PBEsol gives Pt2NbSe5Te (space group P3m1, no. 156) a calculated electronic band gap of 0.00 eV.
HSE06 gives Mo3Ru4Ti (space group I4/mmm) a calculated electronic band gap of 0.00 eV.
In experiments on unstrained MoGe2 (phase not stated), the band gap is 0 eV (metallic, no gap). rSCAN predicts that beta-molybdenum digermanide (space group I4/mmm, no. 139) (+0.8% uniaxial strain along [110]) has a calculated electronic band gap of 0.00 eV.
HSE06 gives IrMoSi (space group Pnma, no. 62) (on the lattice of MoCoSi) a calculated electronic band gap of 0.00 eV.
HSE06 predicts that Mn6CN2 (space group P-31m, no. 162) has a calculated electronic band gap of 0.00 eV.
OFR2 gives V2Nb2CN (space group P3m1) a calculated electronic band gap of 0.00 eV.
r²SCAN gives AlTa2HfC4 (space group P1, no. 1) (P1 order with 50% unlike pairs) a calculated electronic band gap of 0.00 eV.
HSE06 gives Hf4Te3SeH4I4 (space group R3m, no. 160) a calculated electronic band gap of 2.08 eV.
HSE06 predicts that C6H8Cl2N2Ni (space group P2/c, no. 13) has a calculated electronic band gap of 3.69 eV.
r²SCAN50 predicts that KInBiH (space group P3m1) (remark: doubtful) has a calculated electronic band gap of 2.57 eV.
r²SCAN gives MnAg2GeS4 (space group I-4, no. 82) (spins parallel) a calculated electronic band gap of 1.24 eV.
DD-r²SCANH gives Si10H16O5 (space group P1, no. 1) (at 2 GPa) a calculated electronic band gap of 5.25 eV.
r²SCAN+rVV10 gives Al2CuRuCo (space group P4mm, no. 99) (+3.6% shear strain between [001] and [100]) a calculated electronic band gap of 0.00 eV.
HSE12 predicts that Ir8Re (space group I4/mmm, no. 139) has a calculated electronic band gap of 0.00 eV.
r²SCAN50 predicts that Rb2SnSeTe (space group P21/m) has a calculated electronic band gap of 3.08 eV.
PBEsol0 gives C8H4Cl2N2 (space group C2/c, no. 15) a calculated electronic band gap of 4.15 eV.
Experiment gives SrCuSeF (P4/nmm) a band gap of 2.8 eV (film, UV-vis-NIR optical transmission). evGW@r²SCAN gives SrCuSeF (space group P4/nmm) a calculated electronic band gap of 2.87 eV.
HSE06+D3 gives C2H8ClNOGe (space group P-1, no. 2) (at 1.5 GPa) a calculated electronic band gap of 5.37 eV.
Experiment gives SrNbNO2 (alloy, I4/mcm) a band gap of 1.9 eV (optical absorption edge). r²SCAN gives SrNbNO2 (space group P4/mmm) a calculated electronic band gap of 0.23 eV.
HSE06 gives InPd4Mn2As (space group R-3m, no. 166) a calculated electronic band gap of 0.00 eV.
Measurements on RbH (Fm-3m) find an optical gap of 4.91 eV (at an unstated temperature, by optical transmission). PBEsol+D3(BJ) predicts that NaCl-type rubidium hydride has a calculated electronic band gap of 2.63 eV.
LDA gives Cr4Fe2AlGa (space group Pmmn) (-2% biaxial strain in the (010) plane) a calculated electronic band gap of 0.00 eV.
In experiments on ZnO2 (Pa-3), the band gap is 4.6 eV (nanostructure, optical absorption). LDA predicts that zinc peroxide (ZnO2) (space group Pa-3, no. 205) (-3% uniaxial strain along [111]) has a calculated electronic band gap of 2.37 eV.
PBEsol+DMFT predicts that MoIr2Co (space group Cmcm) (+0.75% biaxial strain in the (001) plane) has a calculated electronic band gap of 0.00 eV.
HSE06 gives NbW2Mo8 (space group C2/m) (-2.4% biaxial strain in the (010) plane, other dimensions held) a calculated electronic band gap of 0.00 eV.
GW (G0W0 from r²SCAN) predicts that Mg5TeSe4 (space group Immm) (+2% biaxial strain in the (100) plane) has a calculated electronic band gap of 1.82 eV.
PBEsol predicts that Al4Ga4AsPSb6 (space group Cm, no. 8) (at 6 GPa) has a calculated electronic band gap of 0.00 eV.
HSE06@PBE gives Ga4Se3S (space group Cm, no. 8) (+2.25% shear strain between [010] and [100]) a calculated electronic band gap of 1.89 eV.
HSE06 gives Ni2MnTaO6 (space group R3) a calculated electronic band gap of 0.00 eV.
HSE06 gives Sn3In5AuPd3 (space group Cm, no. 8) (on the lattice of Cu3AuIn5Sn3) a calculated electronic band gap of 0.00 eV.
In experiments on unstrained BaAl2O4 (P63), the band gap is 5.8 eV (approximate). PBE0 gives BaAl2O4 (space group P6322) (+2.4% biaxial strain in the (0001) plane, other dimensions held) a calculated electronic band gap of 6.10 eV.
LDA+SOC gives Al3Cu2Ce (space group P6/mmm, no. 191) a calculated electronic band gap of 0.00 eV.